DFT results

formula; symmetry; system; functional; remark; calculated largest Eg near the Fermi energy [eV]; calculated energy gap between occupied and unoccupied states [eV]; experiment
K₂Hg₂SO₃Cl₄; No. 11; indium dopant on a mercury site (next to 2 Cl), 1 in 4; HSE; -; 2.099; 0.000; -
SrBi₂S₄; No. 166; -; GGA-PBEsol; -; 1.024; 1.024; -
β-Zn2V2O7; C2/m; Co substituting for V, 25% Co; HSEsol; -; 2.396; 2.396; -
In₂B₃N₅; No. 8; neutral nitrogen-site vacancy (site 4 of 5), 30-atom cell; OFR2; -; 0.294; 0.000; -
CsRbLa2O4; P-6m2; -; DSH; -; 5.884; 5.884; -
barium metatitanate (BaTiO₃); No. 38; zirconium dopant on a titanium site, 25% Zr; mBEEF; doubtful: the cells may differ in a second way, such as a distortion that only some of them made, so their differences needn't come from the stated change; 3.197; 3.197; undoped BaTiO3 (P4mm): band gap 3.2 eV
Na2ZnSnTe4; I-4; -; r²SCAN; -; 1.592; 1.592; -
AsP3; R3; -; HSE; -; 1.779; 1.779; -
chalcopyrite copper aluminium disulphide; No. 122; -; r²SCAN; -; 2.281; 2.281; band gap 3.49 eV (chalcopyrite, 300 K, direct, electroreflectance)
ScSi₂TaO₈; No. 82; -; OFR2; -; 3.610; 3.610; -
Sb12P2Se14Te7; P1; middle pair; HSE06+D3(BJ); -; 0.683; 0.683; -
Ga₅Al₃Te₃Se₅; No. 156; phosphorus dopant on a selenium site (site 5 of 5), 1 in 15; MS0; -; 0.405; 0.000; -